Computed values

We ran r2SCAN meta-GGA on PtIr5 in P4/mmm and found that its atomic volume is 14.4 Å³ per atom.

We ran PET-MAD-S 1.6+D3(BJ) (machine-learned potential) on TiLi2N2 in P-3m1 (under uniaxial strain of -1.2% in the [1-100] direction) and found that its atomic volume is 8.5 Å³ per atom.

We ran GGA-PBEsol on L10 PtV (under uniaxial strain of -1% in the [001] direction) and found that its atomic volume is 13.8 Å³ per atom. In experiments on unstrained PtV (P4/mmm), the volume is 14.08 Å³/atom (diffraction).

When Al4NAs3 in Amm2 (+1% biaxial strain in the (001) plane) is calculated with mBEEF, the atomic volume is 19.3 Å³ per atom.

We ran r2SCAN meta-GGA on Ba2CN2BrI in Cm (at a pressure of 3 GPa) and found that its atomic volume is 26.3 Å³ per atom.

When Pb4Se2STe in Cm (+2% uniaxial strain along [001]) is calculated with GFN1-xTB (tight binding), the atomic volume is 26.3 Å³ per atom.

We ran GGA-PBEsol on CuAgO2 in Pmna and found that its atomic volume is 12.3 Å³ per atom. Experimentally, CuAgO2 (R-3m) has a volume of 12.39 Å³/atom (diffraction).

We ran GGA-PBEsol on Au2BaGeTe4 in I222 (remark: doubtful: it relaxed to a cell whose proportions differ from the given one's by over 8%) and found that its atomic volume is 31.4 Å³ per atom.